Computed values

[r2SCAN] hexagonal Ru3Tc (P-6m2): logarithmic average phonon frequency ω_log in r2SCAN = 22.9 meV, defect-free London length λ_L with the r2SCAN functional = 30 nm, clean-limit coherence length (r2SCAN) = 185 nm, spread of SC gap Δ(k) over the FS, r2SCAN = 46 %, twice the first moment of the Eliashberg function α²F(ω) in r2SCAN = 321 meV²
[PBEsol] Fe3Ni3C (Pbcm): V/N = 10.0 Å3/atom
[r2SCAN] pyrochlore calcium pyroantimonate: bulk modulus B = 164 GPa; vs measured: Ca2Sb2O7 (Imma): bulk modulus 154.6 GPa (295 K, high-pressure X-ray diffraction to 9.23 GPa)
[HSE06+D3] trippkeite (copper(II) metaarsenite): V/N = 14.4 Å3/atom; vs measured: volume 14.69 Å³/atom (diffraction)
[r2SCAN] rhombohedral GaFeGe2 (R-3m): ΔE_f = 0.03 eV per atom
[r²SCAN+rVV10] orthorhombic HgNdCsTe3 (Cmcm): mass per unit volume = 6.28 g/cm³, energy above the convex hull of competing phases = -32 meV/atom
[r²SCAN+rVV10] triclinic Au2O2F6 (P-1): mass per unit volume = 6.27 g/cm³, energy above the convex hull of competing phases = -1 meV/atom, atomisation energy per atom = 2.80 eV per atom
[r2SCAN] L10 PtCr: ΔE_f = -0.48 eV per atom
[r²SCAN+U] triclinic Mo2Mg6O9 (P-1): bulk modulus B = 166 GPa
[r2SCAN] Mn2IrGe (P4/mmm): bulk modulus B = 160 GPa
[r2SCAN] K2TlBi2F10 (P4/m): V/N = 16.4 Å3/atom
[r²SCAN+U+rVV10] orthorhombic TiCrF7 (C222_1): mass per unit volume = 3.72 g/cm³
[r2SCAN] orthorhombic Mg2ScSi2 (Cmmm): magnetic moment per atom = 0.00 μ_B/atom
[r2SCAN] SrAgNbO4 (P-6c2): mass per unit volume = 5.17 g/cm³, energy above the convex hull of competing phases = 115 meV/atom, atomisation energy per atom = 5.64 eV per atom
[r²SCAN+rVV10] monoclinic LiSbBr4 (001) (P2/m): surface energy = 0.10 J/m²
[r²SCAN+U] monoclinic PdCoMgO3 (Cm): V/N = 10.3 Å3/atom